First-principles data

Q: What does DFT-r2SCAN give for NiCr2O4 [Fd-3m]?
A: The V/N is 10 Å³/atom.
In the lab, it shows a volume of 10.24 Å³/atom (302 K, diffraction).

Q: What does PBE+D3 give for B33 HfPt [Cmcm, #63]?
A: The cell parameter a is 3.345 Å, the cell length b is 10.276 Å and the unit cell dimension c is 4.293 Å.

Task: estimate the PBE+D3 result for FeB-type MnB.
Answer: net magnetic moment μ 0.9 μB per atom
In the lab, it shows a saturation moment per atom of 0.96 μB.

Task: estimate the DFT-PBEsol result for BaMn2As2 [I4/mmm, #139] (remark: in its own antiferromagnetic order).
Answer: net magnetic moment μ 0.0 μB per atom

Task: estimate the r²SCAN+rVV10 result for rock salt SrO [Fm-3m, #225].
Answer: ε_s 16
In experiments on it, the static permittivity is 13.1 (rocksalt).

Q: What does LAK give for AgAuTe4 [P2/c]?
A: The E_f is -0.1 eV per atom.

Task: estimate the DFT-r2SCAN result for thortveitite-type Mn2P2O7.
Answer: spin moment at the Mn site 4.22 μ_B

Task: estimate the RPBE result for alpha-ZrW2O8.
Answer: modulus of elasticity in shear (isotropic) 30.4 GPa, E_iso 80.3 GPa, isotropic Poisson's ratio 0.321, stiffness matrix element C11 121 GPa, stiffness matrix element C12 52.0 GPa and stiffness matrix element C13 52.0 GPa
Experimentally, it has a C11 of 127.6 GPa (alpha, cubic, single crystal, 300 K, pulse-echo ultrasound) and a C12 of 75.5 GPa (0 K, resonant ultrasound).

Q: What does revTPSS give for MnGeP2 chalcopyrite?
A: The V/N is 20 Å³/atom.

Q: What does revPBE give for Cu3CdTi4O12 [Im-3, #204] (remark: in its own antiferromagnetic order)?
A: The net magnetic moment μ is 0.0 μB per atom.

Q: What does vdW-DF2 give for red bronze KMo3O9 [C2/m]?
A: The spin moment at the Mo site is 0.00 μ_B.

Q: What does B3LYP give for A7 Sb (remark: it relaxed far from the starting structure)?
A: The calculated E_g^dir is 2.36 eV.

Task: estimate the DFT-r2SCAN result for TiS3 [P2_1/m, #11].
Answer: cell parameter a 5.037 Å, cell length b 3.415 Å, unit cell dimension c 9.045 Å and lattice angle β 97.43 °
In the lab, it shows a = 4.948, b = 3.379, c = 8.748 Å (single crystal, single-crystal X-ray diffraction, on the paper's own axes).

Q: What does rev-vdW-DF2 give for anglesite (PbSO4) [Pnma, #62]?
A: The calculated E_g^dir is 4.31 eV.

Task: estimate the revPBE result for A15 Nb3Pb.
Answer: cell parameter a 5.394 Å
When it is measured, a = 5.27 Å (Cr3Si type).

Task: estimate the vdW-DF2 result for cubic V3Si.
Answer: modulus of elasticity in shear (isotropic) 43.4 GPa, E_iso 120 GPa, isotropic Poisson's ratio 0.386, stiffness matrix element C11 220 GPa, stiffness matrix element C12 153 GPa and stiffness matrix element C13 153 GPa
Measurements on V3Si (Pm-3n) find a Young's modulus of 213 GPa (ultrasonic), a Poisson's ratio of 0.298, a C11 of 233.6 GPa (single crystal, 77 K, ultrasonic) and a C12 of 151 GPa (single crystal, 77 K, ultrasonic).

Q: What does r²SCAN+D4 give for Rb4Ge(P2S6)2 [C2/c, #15]?
A: The cell parameter a is 12.283 Å, the cell length b is 8.056 Å, the unit cell dimension c is 23.639 Å and the lattice angle β is 100.44 °.

Q: What does r²SCANh give for RbAg2SbS4 [P3_221, #154]?
A: The calculated E_g is 1.8 eV.

Q: What does HSE06 with spin-orbit coupling give for PbVO2(SeO3)F [Pbca, #61] (on the r2SCAN structure)?
A: The calculated E_g is 4.0 eV.
Experimentally, PbVO2(SeO3)F (orthorhombic) has a band gap of 2.69 eV.

Q: What does rev-vdW-DF2 give for AgBiP2S6 [P-1, #2]?
A: The V/N is 22 Å³/atom.
In the lab, it shows a volume of 21.67 Å³/atom (293 K, diffraction).

Task: estimate the rVV10 result for zinc blende BN (remark: without LO-TO splitting).
Answer: highest phonon wavenumber at q = 0 (without LO–TO splitting) 1001 cm-1
Experimentally, it has a highest zone-centre phonon of 1056 cm⁻¹ (zinc blende (cubic), Raman scattering).

Q: What does DFT-r2SCAN give for cubic Mg2Sn (on the r2SCAN+rVV10 structure)?
A: The electronic part of the relative permittivity (ε_el) is 15.0.
As measured, it has an electronic permittivity of 15.5.

Task: estimate the rev-vdW-DF2 result for CsNbB2O6 [Pmn2_1, #31].
Answer: cell parameter a 7.593 Å, cell length b 3.981 Å and unit cell dimension c 9.740 Å
Experimentally, it has a = 7.527, b = 3.988, c = 9.717 Å (diffraction, on the paper's own axes).

Q: What does MS2 give for TiAu2 [I4/mmm, #139]?
A: The V/N is 16 Å³/atom.
In the lab, it shows a volume of 16.74 Å³/atom (diffraction).

Task: estimate the HSEsol result for Nb2CAs MAX phase.
Answer: cell parameter a 3.294 Å and unit cell dimension c 11.795 Å
As measured, Nb2CAs (P63/mmc) has a = 3.322, c = 11.911 Å (293 K, powder XRD).

Task: estimate the revTPSS result for post-perovskite CaIrO3.
Answer: V/N 11 Å³/atom
In the lab, it shows a volume of 11.34 Å³/atom (diffraction).

Task: estimate the DFT-HSE06 result for 2-MnP4 [P-1].
Answer: spin moment at the Mn site 0.00 μ_B

Q: What does r²SCAN0 give for orthorhombic GdMnO3?
A: The spin moment at the Gd site is 6.90 μ_B and the spin moment at the Mn site is 3.34 μ_B.

Q: What does DFT-r2SCAN give for Rb3Sb2Br9 [P-3m1]?
A: The V/N is 37 Å³/atom.
In experiments on it, the volume is 37.89 Å³/atom (diffraction).

Task: estimate the DFT-HSE06 result for WAl4 [Cm].
Answer: V/N 16 Å³/atom

Q: What does PBE+D3 give for rutile-type ZnF2 (remark: the highest of several in any direction)?
A: The LO phonon frequency at Γ is 480 cm-1.

Task: estimate the DFT-PBE result for NaVSi2O6 [C2/c, #15].
Answer: B_0 111 GPa
When it is measured, the bulk modulus is 114.7 GPa (single crystal, single-crystal XRD in diamond-anvil cell to 11 GPa).